Computed values

CrGa2 (P6/mmm)
functional: DFT-LDA
remark: doubtful: it relaxed to a cell whose proportions differ from the given one's by over 8%
lowest optical phonon at the zone centre (negative if imaginary): 48.30 cm⁻¹

Cd₅HgSe₃Te₃ (Pm)
functional: HSE
volume: 32.2 Å³/atom

SiO2 (Ia-3d)
functional: r²SCAN
remark: without LO-TO splitting
top optical phonon: 1221 cm-1
measured: SiO2 (rutile (stishovite), P42/mnm): highest zone-centre phonon = 967 cm⁻¹ (Raman scattering)

Zr₄Te₅S (C2/m), biaxially strained by -3% in the (010) plane
functional: r²SCAN
remark: doubtful
density of states within about 0.2 eV of the Fermi level: 0.348 states/eV per atom